Simulation summary

crystal & space group & system & theory & remark & maximum atom-resolved spin moment [μ_B] & lab value \\
\hline
RbMnP & P4/nmm, #129 & - & r²SCAN & - & 2.312 & ordered moment = 3.87 μB (powder, for Mn, 12.5 K, neutron diffraction) \\
CaH$_{4}$SeO$_{6}$ & C2/c, #15 & neutral vacancy on the H sublattice ($\mathrm{V_{H}}$) (site 1 of 2), 24-atom simulation cell & PBEsol & doubtful: two programs disagree under PBEsol & 0.614 & - \\
VOF$_{2}$ & Pnn2, #34 & - & PBEsol & - & 0.768 & - \\
CoSb$_{2}$O$_{3}$Br$_{2}$ & - & 2D form & vdW-DF2 & not the ground state & 2.495 & - \\
(1 0 0) perovskite NaFeF$_{3}$ surface & - & thickness t = 8.5 Å & HISS & - & 3.605 & - \\
InMnVF$_{6}$ & P312, #149 & - & PBEsol+U & - & 4.671 & - \\
Mg$_{2}$TaN$_{3}$ & C2/m, #12 & Mo incorporated on the Ta sublattice ($\mathrm{Mo_{Ta}}$), on 1 of 6 sublattice sites & PBEsol & doubtful: differences from other cells or methods may come from unequal k-meshes, smearings or other settings & 0.176 & - \\
WMo$_{2}$S$_{3}$Se$_{3}$ & P3m1, #156 & neutral S-on-Mo antisite defect ($\mathrm{S_{Mo}}$) (next to 3 S and 3 Se), 36-atom simulation cell & DD-RSH-CAM & - & 0.274 & - \\
tetragonal SrTiO$_{3}$ & - & N incorporated on the O sublattice ($\mathrm{N_{O}}$) (6-fold site), 16.7% N substitution & r²SCAN & doubtful & 0.560 & - \\
Gd$_{4}$Nb$_{4}$PO$_{15}$ & P1, #1 & - & PBEsol & - & 6.877 & - \\
NaFeS2O8 & C2/m & neutral S vacancy, 36-atom cell & r²SCAN & not the ground state & 4.063 & - \\
FePd$_{2}$O$_{6}$ & P-31m, #162 & - & rVV10 & - & 1.653 & - \\
(1 1 0) Fe$_{4}$ZnGa surface & C2/m, #12 & thickness t = 10.5 Å & HSE06 & doubtful: the result may have an error that comes from the set-up or the analysis & 3.065 & - \\
CsVS$_{2}$O$_{8}$ & P-3, #147 & - & r²SCAN & - & 1.674 & - \\
(0 0 1) EuMoO$_{4}$ surface & I4$_{1}$/a, #88 & thickness t = 11.5 Å & HSE06 & - & 6.779 & - \\
TiMo$_{2}$NbS$_{8}$ & Imm2, #44 & neutral vacancy on the Mo sublattice ($\mathrm{V_{Mo}}$), 24-atom simulation cell & HSE06+D3(BJ) & - & 0.446 & - \\
RbTiSe$_{2}$ & - & (001) surface slab, thickness: approx. 8 Å, indexing: ordered cell, substitution: Te for outermost Se & SCAN+rVV10 & - & 0.947 & - \\
MoOBr$_{4}$ & I4, #79 & neutral Br interstitial ($\mathrm{Br_{i}}$), 30-atom simulation cell & r2SCAN+rVV10 & doubtful & 0.269 & - \\
Ce2Fe2O3S2 & I4/mmm & - & HSE06 & doubtful & 3.499 & - \\
BaIrSbO$_{6}$ & P312, #149 & - & BLYP & - & 1.043 & - \\
VPtSe4 & C2/m & 2D sheet, 1L & HSE06+D3(BJ) & - & 1.302 & - \\
Ta$_{2}$VPd$_{9}$ & P4/mmm, #123 & neutral N interstitial ($\mathrm{N_{i}}$), 24-atom simulation cell & r²SCAN & not the ground state; doubtful & 1.522 & - \\
CsMnAs & P4/nmm & Li substituting for Mn, 1 in 8 & r²SCAN & - & 4.176 & - \\
Rb$_{2}$MnCu$_{2}$Te$_{4}$ & - & (110) surface slab, thickness: approx. 8 Å, indexing: ordered cell, substitution: S for outermost Te & LDA & - & 3.387 & - \\
(1 1 0) Rh$_{5}$NiAl$_{4}$ surface & P4/mmm, #123 & thickness t = 4.2 Å & HSE06 & - & 1.413 & - \\
K$_{3}$CrH$_{6}$ & Fm-3m, #225 & - & r2SCAN+rVV10 & - & 2.328 & - \\
orthorhombic CuGeO3 & Pmma & - & LDA+U & not the ground state & 0.729 & - \\
2H-MoTe2 & P63/mmc & Al substituting for Mo, 1 in 8 & rVV10 & - & 0.239 & - \\
Cs$_{2}$MnCl$_{6}$ & Fm-3m, #225 & - & TASK & - & 3.334 & - \\
MgMoF$_{6}$ & C2/m, #12 & 2D form, 1 monolayer & HSE06+D3 & - & 1.743 & - \\
Gd2Ti2O7 & Fd-3m & - & r²SCAN & - & 6.823 & ordered moment = 6.7 μB (for Gd, give or take 0.1, the largest, on the ordered three quarters of sites, at 0.03 K, by neutron diffraction, on a powder) \\
Na$_{3}$CoO$_{2}$ & P4$_{2}$/mnm, #136 & - & WC & - & 1.667 & - \\